Calculated properties

## Sc₆SnZn₅(010) surface (space group No. 65), 14.2 Å thick film
HSE06 results
calculated band gap: 0.00 eV

## Sb2SeTe2 (space group P-1), sheet, 1 layer
r²SCAN+D3(BJ) results
calculated band gap: 0.86 eV
measured: bulk Sb2SeTe2 (alloy, R-3m): band gap = 0.24 eV (300 K, infrared transmission)

## HfNiSi₂Ta(010) surface (space group No. 12), 3.8 Å thick film
SOGGA results
calculated band gap: 0.00 eV

## FeC6Sn2N6 (space group P-3)
PBEsol+DMFT results
calculated band gap: 3.71 eV

## Ni3AgAl4 (space group P4/mmm)
LDA results
calculated band gap: 0.00 eV

## CaPdIn2 (space group Cmcm), (001) surface, 11.6 Å film
HSE06 results
calculated band gap: 0.00 eV

## S₇SeTa₂W₂ (space group No. 8), two-dimensional (2D) nanosheet, thickness of 2 layers
r2SCAN results
remark: doubtful: the gap is so narrow that the bands may be crossed or inverted
calculated band gap: 0.09 eV

## Ag₂C₂N₂OS (space group No. 6)
HSE12 results
calculated band gap: 3.58 eV